First-principles data

Q: What does rVV10 give for Ge2Sc2Te5 (space group P-3m1)?
A: The volume per atom is 29.8 Å³ per atom.

Q: What does r2SCAN give for SrAgMnAs2 (space group I-4m2) (keeping the SrCuMnAs2 lattice)?
A: The N(E) within ~0.2 eV of E_F is 0.242 states/eV per atom, the spin polarization near the Fermi level is 73.71 % and the largest atomic spin magnetic moment is 3.996 μ_B.

Task: estimate the PET-MAD-S 1.6 (machine-learned potential) result for GeHf5N8 (space group I-4).
Answer: formation energy from the elements -1.46 eV/atom

Task: estimate the r2SCAN result for Ta4Ru2C3N3 (space group P-62m) (+3% biaxial strain in the (10-10) plane) (remark: doubtful).
Answer: N(E) within ~0.4 eV of E_F 0.541 states/eV per atom

Q: What does MACE-MPA-0 (machine-learned potential) give for Nb3C2 (space group Pnma)?
A: The softest optical mode frequency at q = 0 (negative if unstable) is 72.08 cm-1.

Q: What does r2SCAN give for IrPtSi2 (space group Pmn21) (+0.5% uniaxial strain along [100])?
A: The volume per atom is 14.6 Å³ per atom.

Task: estimate the PBEsol result for ordered Mg0.2Zn0.8Se0.6Te0.4 (space group R3m).
Answer: hole effective mass (harmonic mean over directions) 0.308 mₑ

Q: What does PET-OMat-S (machine-learned potential) give for Ni2In3 (space group P-3m1) (+1% biaxial strain parallel to (0001))?
A: The volume per atom is 18.4 Å³ per atom.
When unstrained Ni2In3 (P-3m1) is measured, the volume is 17.65 Å³/atom (diffraction).

Task: estimate the SevenNet-l3i5 (machine-learned potential) result for Hf2PtNiSi2 (space group P21/m).
Answer: incompressibility 179 GPa

Task: estimate the PET-MAD-S 1.6 (machine-learned potential) result for In2Al3NP4 (space group R3m).
Answer: volume per atom 20.3 Å³ per atom

Q: What does PBEsol give for Sr3Ge2As4 (space group P2_1/c) (+1% biaxial strain parallel to (001))?
A: The longest Sr bond length in the first coordination shell is 3.694 Å and the strain along the (001) plane normal is -0.886 %.

Task: estimate the GW (G0W0@PBEsol) result for ScAlSb2 (space group P3m1) (P = 4 GPa).
Answer: calculated minimum direct band gap 1.730 eV

Q: What does PBE give for high-temperature hexagonal CsCuCl3 (space group P63/mmc) (at 1 GPa)?
A: The volumetric strain is -5.765 %.

Task: estimate the MACE-MPA-0 (machine-learned potential) result for Al3PAs2 (space group P3m1).
Answer: volume per atom 22.4 Å³ per atom

Q: What does PBEsol give for MnCoAsBr (space group P3m1) (P = 4 GPa)?
A: The volume per atom is 15.3 Å³ per atom.

Task: estimate the PBE result for Ti4CN3 (space group Cmmm) (+0.5% biaxial strain parallel to (100)).
Answer: volume per atom 9.8 Å³ per atom

Task: estimate the PET-OMAD-S (machine-learned potential) result for MoRh (space group R-3m) (+1% biaxial strain parallel to (0001)) (remark: without LO-TO splitting).
Answer: ω_max(Γ) 183 cm-1

Task: estimate the optB88-vdW result for PtCu3 (space group Pm-3m).
Answer: volume per atom 13.0 Å³ per atom

Task: estimate the PBEsol result for ZrMoCN (space group P3m1) (+3% uniaxial strain along [0001]).
Answer: volume per atom 11.4 Å³ per atom

Task: estimate the rev-vdW-DF2 result for Pb2TiNbO6 (space group P4/mmm) (P = 2.5 GPa).
Answer: volume per atom 13.0 Å³ per atom

Task: estimate the PET-MAD-S 1.6 (machine-learned potential) result for HfMoN2 (space group P-6m2).
Answer: C44 150.4 GPa, polycrystalline Poisson's ratio ν (Hill average) 0.230, polycrystalline longitudinal sound velocity 6.131 km/s, polycrystalline transverse sound velocity 3.629 km/s and Debye temperature (elastic) 544.8 K

Q: What does SevenNet-l3i5+D3(BJ) (machine-learned potential) give for Ba2ZrPbO6 (space group P4/mmm) (remark: without LO-TO splitting)?
A: The ω_max(Γ) is 663 cm-1.

Task: estimate the SCAN result for Fe3GeS4O (space group P-6m2) (remark: doubtful: it includes the strain energy of another functional's geometry).
Answer: formation energy from the elements -0.45 eV/atom

Task: estimate the r2SCAN result for a sheet of SnSSe.
Answer: hole effective mass (harmonic mean over directions) 0.396 mₑ

Q: What does revPBE+U give for NaSr2LaTi4O12 (space group P-42m) (-1.6% biaxial strain parallel to (001))?
A: The volume per atom is 12.1 Å³ per atom.

Q: What does LDA give for Al3As2Sb (space group Cm) (remark: doubtful)?
A: The average electron effective mass is 0.33 mₑ.

Q: What does vdW-DF-C09 give for Mg3SnZr2O9 (space group Cmmm) (P = 12 GPa) (remark: doubtful)?
A: The hole effective mass (harmonic mean over directions) is 1.436 mₑ.

Task: estimate the PBE+D3(BJ) result for YTaBr2Cl6 (space group P1).
Answer: longest Br bond length in the first coordination shell 2.610 Å

Task: estimate the LDA result for ordered Ga0.5Al0.5N (space group P4/mmm) (-1.6% biaxial strain parallel to (001)).
Answer: energy relative to the unstrained structure 6.924 meV/atom and mean in-plane stress (negative in compression) -8.204 GPa

Q: What does PET-MAD-S 1.6 (machine-learned potential) give for MoNbN2 (space group P-6m2) (shear strain of +1.12% between the [0001] and [11-20] directions)?
A: The energy relative to the unstrained structure is 0.575 meV/atom and the shear stress is 1.634 GPa.

Q: What does PBE0 give for GeSi2O6 (space group C222)?
A: The calculated minimum direct band gap is 7.354 eV.

Task: estimate the PBEsol result for AlCu (space group P6_3/mmc) (keeping the SnCu lattice).
Answer: N(E) within ~0.2 eV of E_F 0.507 states/eV per atom and avg. Fermi velocity v_F 8.958 10⁵ m/s